compound  symmetry  case  experimental value  functional  remark  volume [Å^3/atom]
cubic PuAl3  Pm-3m, #221  (001) plane strained biaxially by +1.5%  -  MACE-MPA-0 (machine-learned potential)  -  20
tetragonal HfTa2Fe3  P4/mmm, #123  -  -  r²SCAN  -  15
cubic UFe2In  Fm-3m, #225  -  -  MS0  doubtful  16
trigonal MgHg5S2Te4  P3m1, #156  -  -  r²SCAN  -  32
tetragonal Pb2TiO4  I4/mmm, #139  under 9 GPa  -  SevenNet-l3i5 (machine-learned potential)  -  14
trigonal Fr2SnH6  P-3m1, #164  -  -  r²SCAN  -  19
orthorhombic CaS2  Pna21, #33  -  -  rev-vdW-DF2  -  22
rhombohedral RbLaS2  R-3m, #166  -  volume 30.54 Å³/atom (293 K, diffraction)  PBEsol  -  30
tetragonal WRuCu  I4mm, #107  (110) plane strained biaxially by -2%  -  r²SCAN  -  13
monoclinic Ru7Al3  C2/m, #12  under 8 GPa  -  MACE-MPA-0 (machine-learned potential)  -  14
tetragonal Ca3Ag2Ga  P4/mmm, #123  (100) plane strained biaxially by +2%  -  r²SCAN  -  25
monoclinic CHN5O3  Cc, #9  -  volume 11.22 Å³/atom (173 K, diffraction)  r2SCAN+D3(BJ)  -  11
tetragonal Zr8Cr  I4/mmm, #139  -  -  r²SCAN  -  22
cubic Cu3AsS4  P-43m, #215  -  Cu3AsS4 (Pmn21): volume 18.46 Å³/atom (diffraction)  PBEsol  -  18
VPt  Pm-3m  -  VPt (P4/mmm): volume 14.08 Å³/atom (diffraction)  r²SCAN  -  15
orthorhombic ZnSnO2  Pmmn, #59  -  -  r²SCAN  -  14
CdSnP2 chalcopyrite  -  (100) plane strained biaxially by -1%  -  PBEsol  -  25
tetragonal Au2HgGeS4  I-42m, #121  -  -  SCAN  -  22
orthorhombic Ni3Cu2Zn3  Immm, #71  (001) plane strained biaxially by -3%  -  r²SCAN  -  11
rhombohedral AlB4NP4  R3m, #160  -  -  PBEsol  -  12
Nb3Ru4In  R-3m  -0.75% biaxial strain in the (0001) plane  -  HSE06  -  15
cubic LiNbIrAl  F-43m, #216  -  -  PET-OMat-S (machine-learned potential)  -  15
NpCo2Si2  I4/mmm  -  -  PBEsol  -  14
rhombohedral PbSn4S5  R-3m, #166  -  -  PET-OMat-S (machine-learned potential)  -  25